Q: What does HSE give for SnPb2S2Se (Pm)?
A: The calculated maximum gap around the Fermi energy is 0.426 eV and the calculated electronic gap between occupied and empty levels is 0.426 eV.

Q: What does r²SCAN give for CoFe5Hf6(001) (Immm) (thickness t = 6.6 Å) (remark: doubtful)?
A: The surface formation energy is 2.24 J/m^2.

Q: What does HSE give for neutral interstitial Ag (Ag_i) in Sn3CuAg11Sb (Pmm2) (calculated in a cell of 32 atoms)?
A: The average DOS within approximately ±0.4 eV of the Fermi level is 0.212 states/eV per atom.

Q: What does HSE give for Al2NiRu2Nb(010) (Amm2) (thickness t = 8.4 Å)?
A: The vacuum work function is 4.66 eV.

Task: estimate the HSE result for a neutral Al vacancy (site 4 of 4) in InAl4As2Sb3 (Cm) (30-atom cell, from the pure elements) (remark: doubtful: it includes the strain energy of another functional's geometry).
Answer: energy of formation 3.68 eV

Task: estimate the r²SCAN-L result for TlScK2I6 (R3).
Answer: calculated maximum gap around the Fermi energy 2.330 eV and calculated electronic gap between occupied and empty levels 2.330 eV

Task: estimate the r²SCAN+rVV10 result for Sn2Ni3CuSb (Cm).
Answer: average DOS within approximately ±0.4 eV of the Fermi level 0.430 states/eV per atom

Task: estimate the HSE result for the (0001) surface of Lu2O3 (R-3c) (9.8 Å film).
Answer: conduction band minimum below the vacuum level 1.03 eV
Experiment gives Lu2O3 (Ia-3) an electron affinity of 2 eV.

Q: What does rev-vdW-DF2 give for WTaN(100) (P4/nmm) (thickness t = 4.6 Å)?
A: The calculated energy band gap is 0.00 eV.

Q: What does HSE give for CuAuYSi2(100) (I-4m2) (thickness t = 6.1 Å) (remark: doubtful: it includes the strain energy of another functional's geometry)?
A: The surface formation energy is 1.55 J/m^2.

Q: What does GGA-PBEsol give for Rh2NiPt2Co2 (Pm)?
A: The volume per atom is 12.9 Å³/atom.

Task: estimate the optB88-vdW result for CuLa3(110) (P4/mmm) (thickness t = 12.8 Å).
Answer: vacuum work function 2.97 eV

Task: estimate the r²SCAN+D4 result for the (11-20) surface of SrHOCl (P63mc) (8.2 Å film) (remark: doubtful: it includes the strain energy of another functional's geometry).
Answer: surface formation energy 0.55 J/m^2

Q: What does GGA-PBEsol give for a Sc dopant on a Ca site (Sc_Ca) in Sn2CaSe3 (C2/m) (1/5 substitution)?
A: The length of lattice vector a is 7.221 Å, the cell length b is 12.64 Å, the lattice parameter c is 4.173 Å, the mean dopant–neighbour distance over the 6 closest atoms is 2.763 Å and the change in cell volume per atom is -0.968 %.

Q: What does HSE give for angelellite (Fe4As2O11) (P-1) (remark: not the ground state)?
A: The calculated maximum gap around the Fermi energy is 2.481 eV, the calculated electronic gap between occupied and empty levels is 2.481 eV and the largest local magnetic moment (spin contribution) is 4.157 Bohr magnetons.
Experiment gives Fe4As2O11 (P-1) an ordered moment of 4.37 μB (for Fe, neutron powder diffraction).

Q: What does GGA-PBEsol give for a neutral N vacancy (V_N) in TaHf5C4N2 (P-3m1) (calculated in a cell of 36 atoms)?
A: The average DOS within approximately ±0.4 eV of the Fermi level is 0.189 states/eV per atom.